First-principles data

Mn4FeGe3 (P-6c2); r²SCAN; net magnetization: 1.87 Bohr magnetons per atom [measured: Mn0.8Fe0.2Ge0.6 (alloy, P63/mcm): saturation moment per atom 1.312 μB (Sucksmith balance)]
Ge2P2S6 (Pc); r²SCAN+rVV10; shear modulus: 12 GPa; elastic modulus (E): 30 GPa
Cu2SnSeS2 (Cmc21), (110) surface; r²SCAN; surface formation energy: 0.36 J/m²
BaSe2S (P-42_1m); r²SCAN; density: 4.82 g cm⁻³; E_hull (compound itself excluded from the hull): 47 meV atom⁻¹; cohesive energy E_c: 3.72 eV atom⁻¹
Ca3Pt2Ge3 (Cmcm); GGA-PBEsol; shear modulus: 37 GPa; elastic modulus (E): 96 GPa
TbTi2Ga4 (I4/mmm), (001) surface; r²SCAN; surface formation energy: 1.48 J/m²
Sr2Pt5Cu5 (Pmmm), (001) surface plane; RPBE; energy of oxygen adsorption with the revised Perdew–Burke–Ernzerhof (RPBE) functional: 0.12 eV; ΔE_ads(CO) at the RPBE level: -1.31 eV; O adsorption energy minus CO adsorption energy (RPBE): 1.43 eV
nordenskiöldine (CaSn(BO3)2); r²SCAN; density: 4.17 g cm⁻³; E_hull (compound itself excluded from the hull): -16 meV atom⁻¹; cohesive energy E_c: 6.11 eV atom⁻¹ [measured: density 4.2 g/cm³ (nordenskiöldine)]
HfAu2Zn (Fm-3m); r²SCAN; calculated energy gap: 0.00 eV
CdBeSe2 (Pna2_1); evGW0 from r²SCAN; smallest direct gap from eigenvalue self-consistent GW0: 3.38 eV
Ti5Te (C2/m), (001) surface plane; GGA-PBEsol; surface formation energy: 1.23 J/m²
Ca35ZrN12Te18 (P1); r²SCAN+rVV10; density: 4.07 g cm⁻³; E_hull (compound itself excluded from the hull): 52 meV atom⁻¹; cohesive energy E_c: 4.37 eV atom⁻¹; D(E_F): 0.00 per eV per atom
Sr2AlO3Br (P4/nmm); HSE; calculated energy gap: 5.18 eV
Hf2Ta2C3 (C2/m), Si in an interstitial position; r²SCAN; Si binding energy (one added atom): -2.03 eV; partial atomic volume of a single added Si atom: 12.6 Å^3; total magnetic moment of the cell with one extra Si atom relative to the pristine cell: 0.00 μ_B
CdZn3S4 (P-43m), O in an interstitial position; r²SCAN, against HSE06's band edges; donor ionization energy: 2.37 eV; acceptor level above the VBM: 2.17 eV; trap depth of the deepest defect level, relative to the nearest band edge: 0.77 eV
Pt4Cu3Al (I4/mmm), (114) surface; r²SCAN; surface formation energy: 1.69 J/m²
Ba3MgTl (Pmc2_1), (102) surface plane; r²SCAN+rVV10; surface formation energy: 0.47 J/m²
La2Ni (Pnma); GGA-PBEsol; shear modulus: 14 GPa; elastic modulus (E): 38 GPa
InGaTe3 (Cc); HSE; calculated energy gap: 1.42 eV
2H-BaMnO3 (P63/mmc); r²SCAN+U; shear modulus: 26 GPa; elastic modulus (E): 72 GPa
Ag2BeSiTe4 (I-4); r²SCAN+rVV10; equilibrium crystal shape (ECS) elongation: 1.08; ECS flatness: 1; relative area of the most exposed facet family in the Wulff construction: 56 %; weighted surface energy of the Wulff shape: 0.48 J/m²; E_form (5 nm NP): -0.069 eV atom⁻¹; Wadell sphericity of the Wulff polyhedron: 0.93
K2CuTaSe4 (Fddd); r²SCAN; net magnetization: 0.00 Bohr magnetons per atom
Ga2SbP (I-42d); r²SCANh; V/N: 24.0 Å³ per atom
Ca2V3O8 (C2/m); r²SCAN+rVV10; density: 3.89 g cm⁻³; E_hull (compound itself excluded from the hull): 32 meV atom⁻¹; cohesive energy E_c: 6.19 eV atom⁻¹
Sr2Y2O5 (C2/m); HSE; calculated energy gap: 4.83 eV
TaPd6Ag (P4/mmm), He in an interstitial position; r²SCAN; total magnetic moment of the cell with one extra He atom relative to the pristine cell: 0.00 μ_B
BaLa2ZnS5 (I4/mcm); G0W0 with spin-orbit coupling; calculated energy gap: 2.63 eV
Fe6Ge5 (C2/m), (021) surface; r²SCAN (remark: on (021), O next to Fe, H to Ge); energy barrier for dissociating gaseous H2O on the surface (r²SCAN): 0.71 eV
MgSbO2Cl (P2_1/m), atoms: as cut; G₀W₀@r²SCAN; quasi-particle gap from single-shot GW: 5.17 eV
CuZr3(P2O7)4 (P1); r²SCAN; density: 3.05 g cm⁻³; E_hull (compound itself excluded from the hull): 81 meV atom⁻¹; cohesive energy E_c: 5.70 eV atom⁻¹
Ba3Fe2TiO8 (Ama2); r²SCAN+U; E_form: -2.71 eV atom⁻¹
Mg4Ag3Al (Im-3m), (111) surface plane; r²SCAN; surface formation energy: 1.02 J/m²